At the DFT-PBEsol level, Li3Al2Sb2 in C2/m shows a volume of 20.7 Å³/atom.
At the DFT-PBE level, lead(II) zirconate in Amm2 shows a calculated band gap of 2.64 eV.
According to DFT-PBEsol, CSi9 in I-4m2 has an energy of formation of 0.16 eV/atom.
According to CHGNet 0.3.0 (machine-learned potential), ZrWO5 in I4mm has a volume of 20.1 Å³/atom.
According to DFT-PBEsol, KTiZr2O6 in P4/mmm has a volume of 13.3 Å³/atom.
At the DFT-HSE06 level, spinel Sc2MnS4 shows a calculated band gap of 1.86 eV.
At the MACE-MPA-0 (machine-learned potential) level, CoNi4Si10 in C2/m (-1.5% uniaxial strain along [010]) shows a volume of 13.3 Å³/atom.
According to DFT-PBEsol, beta-NiGa has a density of states within about 0.2 eV of the Fermi level of 0.426 states/eV per atom and a mean Fermi velocity of 7.365 10⁵ m/s.
In experiments on MgTiO3 (R-3), the band gap is 3.7 eV (298 K). According to DFT-HSE06, MgTiO3 in Pm-3m has a calculated smallest direct gap of 3.735 eV.
At the PET-OMat-S (machine-learned potential) level, TiHf2NbSi4 in Pmmm (+2.4% shear deformation between [010] and [001]) shows an energy relative to the unstrained cell of 0.519 meV/atom and a shear stress of 0.339 GPa.
At the DFT-PBEsol level, BaPtGe in P-6m2 (in the unit cell of BaPtSb) (remark: doubtful) shows a mean Fermi velocity of 3.385 10⁵ m/s.
According to DFT-PBEsol, Sr2HfRuO6 in I4/m has a volume of 12.6 Å³/atom.
According to DFT-r2SCAN, SnGeSeTe in P4/mmm has a lattice constant a of 4.226 Å, a lattice constant c of 6.073 Å, a density of 6.093 g/cm³ and a mean distance to the nearest neighbour of 2.988 Å.
According to SevenNet-l3i5+D3(BJ) (machine-learned potential), Ba2SrSn3O9 in P4/mmm has an energy of formation of -2.31 eV/atom.
At the DFT-PBE level, Zn2SeTe in P3m1 shows a hole mass (harmonic mean over directions) of 0.197 m_e, a shear modulus (Hill average) of 23.44 GPa, a Young's modulus (Hill average) of 60.49 GPa, an elastic constant C11 of 81.06 GPa and an elastic constant C12 of 34.92 GPa.
According to DFT-r2SCAN, MnSnSe3 in R3 (spin-paired calculation) (remark: doubtful: it includes the strain energy of another functional's geometry) has an energy relative to the ferromagnetic start of 1662 meV per Mn atom.
When CdTe (F-43m) is measured, the band gap is 1.5 eV (bulk). According to GW (G₀W₀@PBE), zinc-blende cadmium(II) telluride has a calculated band gap of 1.35 eV.
At the MACE-MPA-0 (machine-learned potential) level, YNi2B2C in I4/mmm (+1.5% biaxial strain in the (110) plane) shows a volume of 11.1 Å³/atom.
At the optB88-vdW level, GeSn3S5Se3 in Pm shows a calculated smallest direct gap of 0.504 eV.
According to rev-vdW-DF2, InBNAs in P3m1 (pressurized to 0.5 GPa) has a density of states within about 0.2 eV of the Fermi level of 0.382 states/eV per atom.
At the DFT (LDA) level, SrCaZrTiO6 in P-42c shows a hole mass (harmonic mean over directions) of 1.100 m_e.
According to HSE06@PBE, CSi5N8 in I-4 has a calculated smallest direct gap of 4.026 eV.
Experimentally, NbO2 (I41/a) at ambient pressure has a volume of 11.68 Å³/atom (diffraction). At the SevenNet-l3i5 (machine-learned potential) level, rutile NbO2 in P42/mnm (at 4 GPa) shows a volume of 12.0 Å³/atom.
According to r2SCAN+rVV10, CdSn2SSe2 in P3m1 has an energy of formation of -0.52 eV/atom.